DFT results

Task: estimate the MACE-MPA-0 (machine-learned potential) result for Hf3CrN4 (Pm-3m).
Answer: longitudinal speed of sound in a polycrystal 5.676 km/s, transverse speed of sound in a polycrystal 2.988 km/s and elastic Debye temperature 445.3 K

Task: estimate the LDA result for NiBNP (P-6m2) ((0001)-plane biaxial strain: +1.2%) (remark: doubtful).
Answer: mean Fermi velocity 2.837 10⁵ m/s

Q: What does PET-OMAD-S (machine-learned potential) give for ordered Sn0.5Si0.5 (Pmma) (remark: without LO-TO splitting)?
A: The top optical phonon is 420 cm-1.

Task: estimate the PBE+U result for K2MnSi3O9 (R3).
Answer: lattice constant a 9.968 Å and lattice constant c 15.02 Å

Q: What does GGA-PBE give for beta-LiPb?
A: The density of states within about 0.2 eV of the Fermi level is 0.352 states/eV per atom, the mean Fermi velocity is 13.80 10⁵ m/s, the shear modulus (Hill average) is 12.63 GPa, the Young's modulus (Hill average) is 33.55 GPa, the elastic constant C11 is 46.04 GPa and the elastic constant C12 is 25.97 GPa.

Q: What does PBEsol+D3 give for rhombohedral Sb (applied [0001]–[1-100] shear of +2.25%) (remark: doubtful: the k-mesh, or the interpolation on it, may be too coarse)?
A: The density of states within about 0.2 eV of the Fermi level is 0.092 states/eV per atom.

Q: What does MACE-MPA-0 (machine-learned potential) give for HfZr2CN2 (I4mm) ((001)-plane biaxial strain: +0.8%)?
A: The volume is 12 Å³/atom.

Task: estimate the GGA-PBEsol result for Sc2BiFeO6 (Cm) (+1% biaxial strain in the (001) plane).
Answer: volume 17 Å³/atom

Task: estimate the SevenNet-l3i5+D3(BJ) (machine-learned potential) result for BaAgAs (P63/mmc) (-1.5% [0001] uniaxial strain).
Answer: volume 27 Å³/atom
In the lab, unstrained BaAgAs (P63/mmc) shows a volume of 27.32 Å³/atom (diffraction).

Task: estimate the GGA-PBEsol result for ordered Ta0.5Nb0.5As0.5P0.5 (Pmm2) (-0.8% [010] uniaxial strain).
Answer: longest distance from P to its first shell of neighbours 2.544 Å and mean transverse strain 0.297 %

Task: estimate the PET-OMat-S (machine-learned potential) result for CoNi2B3 (Cmcm).
Answer: lowest optical phonon at the zone centre (negative if imaginary) 134.0 cm⁻¹

Task: estimate the GFN1-xTB (tight binding) result for AlB7N8 (Cmm2) (remark: doubtful).
Answer: hole mass (harmonic mean over directions) 1.005 m_e

Task: estimate the GGA-PBE result for Ba2ZrSnO6 (P4/mmm) (+1% uniaxial strain along [110]).
Answer: computed band gap 3.3 eV
Experimentally, unstrained BaZr0.5Sn0.5O3 (alloy, Pm-3m) has a band gap of 4.2 eV (UV-vis diffuse reflectance at room temperature).

Q: What does GGA-PBE give for wurtzite InN (P63mc)?
A: The volume is 16 Å³/atom.
In the lab, it shows a volume of 15.39 Å³/atom (diffraction).

Q: What does PBE+D3(BJ) give for CuGaBr4 (C2/m) (-1% [010] uniaxial strain)?
A: The lattice constant b is 3.716 Å, the lattice constant c is 6.498 Å, the density is 5.091 g/cm³, the mean distance to the nearest neighbour is 2.562 Å, the shortest distance from Cu to its first shell of neighbours is 2.636 Å and the longest distance from Cu to its first shell of neighbours is 2.646 Å.

Q: What does GGA-PBEsol give for CdPb4Se5 (I-4m2)?
A: The hole mass (harmonic mean over directions) is 0.567 m_e.

Q: What does TPSS give for Si2P2O (Cmc21) ((001)-plane biaxial strain: +1%)?
A: The mean electron mass is 0.47 m_e.

Task: estimate the mBJ result for Lu2Ga2AlN5 (I4mm) (remark: doubtful).
Answer: hole mass (harmonic mean over directions) 0.539 m_e

Task: estimate the rev-vdW-DF2 result for Ge2Si (Imma) (+0.75% shear strain between [001] and [100]) (remark: doubtful).
Answer: mean electron mass 0.12 m_e

Q: What does GGA-PBEsol give for CdTe (P6422)?
A: The lattice constant a is 4.529 Å, the lattice constant c is 10.29 Å, the density is 6.544 g/cm³, the mean distance to the nearest neighbour is 2.840 Å, the shortest distance from Te to its first shell of neighbours is 2.840 Å and the longest distance from Te to its first shell of neighbours is 2.840 Å.
Measurements on CdTe (F-43m) find a density of 5.85 g/cm³ (300 K).

Q: What does GGA-PBEsol give for MnFePd3Co3 (P2/m) ((010)-plane biaxial strain: +1.5%)?
A: The longest distance from Fe to its first shell of neighbours is 2.665 Å and the strain normal to the (010) plane is -1.980 %.

Q: What does PBE+D3(BJ) give for BaB6 (Pm-3m) ((110)-plane biaxial strain: -1.2%)?
A: The lowest optical phonon at the zone centre (negative if imaginary) is 193.1 cm⁻¹.

Q: What does LDA give for MoSSe (P-6m2)?
A: The computed band gap is 0.7 eV.
When MoSSe (P3m1) is measured, the optical gap is 1.68 eV (film, 1 layer, photoluminescence).

Q: What does r2SCAN+D3(BJ) give for ordered Ta0.5Nb0.5WSe4 (P-6m2) (-1.5% [11-20] uniaxial strain, lateral dimensions fixed)?
A: The density of states within about 0.4 eV of the Fermi level is 0.352 states/eV per atom, the energy relative to the unstrained cell is 2.936 meV/atom and the uniaxial stress, positive in tension is -2.853 GPa.